NbTiV2Si4 [Pmmm], -2% biaxial strain in the (010) plane by DFT (PBE) => theoretical bandgap energy 0.0 eV
Pd$_{4}$SiGe [P$\bar{6}$m2, hexagonal] by r2SCAN meta-GGA => density of states within about 0.2 eV of the Fermi energy 0.429 states/eV per atom
TiSiO$_{4}$ [Cmmm, orthorhombic] by GW (G₀W₀@PBEsol) => theoretical bandgap energy 2.9 eV
CGeSi$_{4}$ [Imm2, orthorhombic], +3% uniaxial strain parallel to [100] by GFN1-xTB (tight binding) => density of states within about 0.2 eV of the Fermi energy 0.042 states/eV per atom, strain energy per atom 7.564 meV/atom, uniaxial tensile stress (negative in compression) 4.391 GPa
B$_{2}$NSb [C2/m, monoclinic] by rev-vdW-DF2 => theoretical density 5.064 g/cm^3, ⟨d$_{NN}$⟩ 1.701 Å, unit-cell parameter a 14.11 Å, b-axis length 2.754 Å, unit-cell parameter c 5.666 Å, lattice parameter β (conventional cell) 110.3 degrees
zirconium niobium nitride Zr$_{2}$NbN$_{3}$ [C2/m, monoclinic] by MACE-MPA-0 (machine-learned potential) => cell volume per atom 12 Å^3/atom
intermetallic LiPt$_{2}$Sn [P6$_{3}$/mmc, hexagonal], (0001)-plane biaxial strain: +0.75% by MACE-MPA-0 (machine-learned potential) => strain energy per atom 1.238 meV/atom, average in-plane normal stress (+ tensile, − compressive) 1.455 GPa
cesium iodide CsI [Fm$\bar{3}$m, cubic], (001)-plane biaxial strain: +1.5% by r2SCAN meta-GGA => cell volume per atom 61 Å^3/atom [experiment: unstrained CsI (Pm-3m): volume 47.62 Å³/atom (diffraction)]
lanthanum lutetium aluminum oxide La$_{2}$LuAlO$_{6}$ [P$\bar{6}$m2, hexagonal] by MACE-MPA-0 (machine-learned potential) => cell volume per atom 15 Å^3/atom
CuTe$_{2}$Br [P2$_{1}$/c, monoclinic], keeping the CuTe$_{2}$I lattice by r²SCAN+D4 => electron effective mass 0.64 m0
AgBi3 [Pm-3m] by DFT (PBE) (remark: doubtful) => mean magnitude of the group velocity on the Fermi surface 5.887 10⁵ m/s
zirconium iodide ZrI$_{5}$ [Cmcm, orthorhombic] by r²SCAN+SOC (remark: doubtful: it includes the strain energy of another functional's geometry) => formation enthalpy -0.8 eV per atom
barium lithium scandium oxide Ba$_{2}$LiScO$_{4}$ [P4/mmm, tetragonal], +1% biaxial (001) strain at constant perpendicular cell length by DFT (PBE) => theoretical minimum vertical band gap 1.951 eV
MgGeO2 [C2/m], at 5 GPa by rev-vdW-DF2 => maximum first-shell Mg–neighbour separation r$_{max}$ 2.143 Å, volume change -6.540 %
intermetallic PtTl$_{2}$ [I4/mcm, tetragonal] by r2SCAN meta-GGA => theoretical bandgap energy 0.0 eV [experiment: band gap 0 eV (C16, a metal, no gap)]
Ga2Al3As5 [I-4m2], -1.6% biaxial strain in the (001) plane by DFT (PBE) => cell volume per atom 23 Å^3/atom